DFT results

hybrid DFT (HSE06) run on Al5Pt (space group P-3m1, No. 164) (remark: without LO-TO splitting) finished: highest Γ-point phonon frequency = 366 cm⁻¹
DFT (r2SCAN) run on BiLu2AsO8 (space group C2, No. 5), +2.4% (001) biaxial strain (remark: doubtful: the cells may differ in a second way, such as a distortion that only some of them made, so their differences needn't come from the stated change) finished: average volume per atom = 12.4 Å3/atom
DFT-PBEsol run on HfSi3C4 (space group P-4m2), on the lattice of TiSi3C4 (remark: doubtful) finished: ε(0) = 13.8
rVV10 run on PbCl4 (space group I-42m), at 3 GPa finished: computed minimum vertical band gap = 0.807 eV
PBEsol+D3 run on Cd4HgS2Se3 (space group R3m, No. 160) finished: average volume per atom = 26.6 Å3/atom
DFT (r2SCAN) run on CsRb2TcO4 (space group I-4) finished: electron effective mass m* = 1.62 m₀
DFT-PBEsol run on TiS (titanium monosulphide) (space group P-6m2, No. 187) finished: average volume per atom = 14.3 Å3/atom [measured: TiS (R-3m): volume 14.86 Å³/atom (diffraction)]
hybrid DFT (HSE06) run on YScSe3 (space group P2_1/m, No. 11) finished: computed minimum vertical band gap = 1.931 eV
PET-OMat-S (machine-learned potential) run on Lu2O2Te (space group P-3m1, No. 164), +1% biaxial strain parallel to (10-10), zero out-of-plane strain finished: wavenumber of the lowest-lying optical phonon at the Brillouin zone centre (negative if imaginary) = 93.65 cm⁻¹
hybrid DFT (HSE06) run on TiHfAl4O10 (space group Amm2, No. 38) finished: lattice parameter along the a axis = 9.950 Å, b-axis length = 3.606 Å, c-axis lattice parameter = 9.427 Å, crystallographic density D_x = 4.853 g/cc, mean nearest-neighbor separation = 1.861 Å
WC run on CdKClBr2 (space group P2_1/m, No. 11), same cell size and shape as RbCdClBr2 finished: computed E_g = 2.93 eV
DFT-PBEsol run on BeAg2GeS4 (space group I-4) finished: Debye characteristic temperature from elastic data = 285.8 K
r²SCAN+SOC run on Pt2Ta (space group Cmcm, No. 63) finished: average volume per atom = 16.1 Å3/atom [measured: volume 15.90 Å³/atom (diffraction)]
DFT (r2SCAN) run on AlGa3P2Sb2 (space group R3m, No. 160) (remark: without LO-TO splitting) finished: highest Γ-point phonon frequency = 431 cm⁻¹
DFT-PBEsol run on Pd2Fe2Cr (space group I4/mmm, No. 139) (remark: doubtful) finished: average volume per atom = 12.5 Å3/atom
vdW-DF-cx run on GaNi6Nb (space group P-6m2, No. 187) finished: computed E_g = 0.00 eV
DFT (r2SCAN) run on SnNiSrN (space group P4/nmm, No. 129) (remark: doubtful) finished: DOS near E_F (about ±0.2 eV) = 0.252 states/eV per atom
hybrid DFT (HSE06) run on ZrSc2ZnN4 (space group I-4, No. 82) finished: crystallographic density D_x = 4.460 g/cc, mean nearest-neighbor separation = 2.079 Å, lattice parameter along the a axis = 4.841 Å, c-axis lattice parameter = 9.613 Å, average Zr-site bond length (4 nearest neighbors) = 2.067 Å
WC run on Au2Ge2BiSb (space group Pm, No. 6), uniaxial strain ∥ [001]: +0.5% finished: DOS near E_F (about ±0.2 eV) = 0.457 states/eV per atom
hybrid DFT (HSE06) run on AlGa2BAs4 (space group P-42m, No. 111) finished: electron effective mass m* = 0.23 m₀
Stillinger-Weber (force field) run on Cd4SSe2Te (space group P-4m2), at 6 GPa (remark: without LO-TO splitting) finished: highest Γ-point phonon frequency = 394 cm⁻¹
HSE12s run on Ti4TaHf (space group C2/m, No. 12) finished: DOS near E_F (about ±0.4 eV) = 0.825 states/eV per atom
DFT (r2SCAN) run on Cd3Pd2Mg (space group P6/mmm, No. 191) finished: average volume per atom = 20.1 Å3/atom
DFT (r2SCAN) run on CsAlMo2O8 (space group P-3m1) finished: formation energy = -2.45 eV/atom